DFT results

DFT-LDA gives FeGa2Ge2Mo [P-4m2] a net magnetic moment of 0.33 μB per atom.

HSE06@PBE gives CsKS [F-43m] a calculated smallest direct gap of 3.580 eV.

DFT (PBE) gives LiC [Immm] (+1.5% uniaxial strain along [001]) a volume of 12.0 Å³ per atom. When unstrained LiC (Immm) is measured, the volume is 11.99 Å³/atom (diffraction).

DFT (PBEsol) gives PtS7SeSn3 [R3m] a lattice constant a of 7.387 Å, a lattice constant c of 17.53 Å, a density of 5.138 g/cm³, a mean distance to the nearest neighbour of 2.473 Å, a shortest distance from Pt to its first shell of neighbours of 2.383 Å and a longest distance from Pt to its first shell of neighbours of 2.388 Å.

DFT (PBE) gives C2SiTa [R3m] a formation energy of 0.08 eV per atom.

DFT-LDA predicts that CrO6Te [Pm] has a calculated smallest direct gap of 1.103 eV.

AM05 predicts that VW3 [Cmmm] (+0.8% biaxial strain in the (010) plane) has a volume of 15.2 Å³ per atom.

PBE+D3(BJ) predicts that GaIn3S2Se2 [P3m1] (+4.5% biaxial strain in the (0001) plane, other dimensions held) has an energy relative to the unstrained cell of 28.59 meV/atom and a mean in-plane stress, positive in tension of 3.489 GPa.

DFT (PBEsol) gives Be3CdO4 [Pm] (on the lattice of Be3ZnO4) (remark: without LO-TO splitting) a highest zone-center phonon frequency of 1051 cm⁻¹.

PBE+D3(BJ) gives S4SnV [P-6m2] a formation energy of -0.52 eV per atom.

PET-OMat-S (machine-learned potential) predicts that Hg8S5Se3 [P3m1] has a formation energy of -0.14 eV per atom.

HSE06@PBE predicts that Ga2Al2SnO8 [C2/m] has a calculated smallest direct gap of 4.648 eV.

DFT (PBEsol) gives a freestanding sheet of SSeSn (remark: doubtful) an electron affinity of 5.39 eV.

HSEsol gives hexagonal GeSb4Te7 [P-3m1] (remark: doubtful: the step to a band edge, which was taken from another method's bands, may not hold here) a calculated band gap of 0.33 eV. When GeSb4Te7 (amorphous) is measured, the optical gap is 0.5 eV (film, optical transmission).

GFN1-xTB (tight binding) predicts that WSeS [P-6m2] (-2.25% uniaxial strain along [11-20]) (remark: doubtful) has a mean electron effective mass of 0.77 electron masses.

DFT (PBE) predicts that Ga2AlSbAs2 [P3m1] has a density of 4.686 g/cm³, a mean distance to the nearest neighbour of 2.517 Å, a lattice constant a of 4.183 Å, a lattice constant c of 10.24 Å and a mean distance from the Sb site to its 4 nearest neighbours of 2.635 Å.

PET-OMat-S (machine-learned potential) predicts that Al5Cu5Ru2 [R3] (-2% biaxial strain in the (0001) plane) has an energy relative to the unstrained cell of 8.648 meV/atom and a mean in-plane stress, positive in tension of -5.435 GPa.

GW (G0W0@PBE) predicts that tetragonal platinum monosulfide (+1.8% shear strain between [110] and [001]) has a calculated band gap of 1.21 eV. In experiments on unstrained PtS (P42/mmc), the band gap is 0.64 eV (thermal gap).

r2SCAN+rVV10 gives strontium hydride chloride [P4/nmm] a calculated band gap of 4.34 eV.

MACE-MPA-0 (machine-learned potential) gives YZn2 [Fd-3m] a bulk modulus of 64 GPa.

rev-vdW-DF2 predicts that CdS2Si [P-6m2] has a formation energy of -0.26 eV per atom.

DFT-LDA predicts that α-titanium (+1.5% uniaxial strain along [1-100]) (remark: doubtful) has a mean Fermi velocity of 2.534 10⁵ m/s.

DFT (PBEsol) predicts that Ba2S6TiZr [P-3m1] (-1.2% biaxial strain in the (11-20) plane) has an energy relative to the unstrained cell of 2.353 meV/atom and a mean in-plane stress, positive in tension of -1.120 GPa.

DFT (PBE) predicts that SnGe2Te3 [P-3m1] (+2% biaxial strain in the (0001) plane, other dimensions held) has an energy relative to the unstrained cell of 7.346 meV/atom and a mean in-plane stress, positive in tension of 1.958 GPa.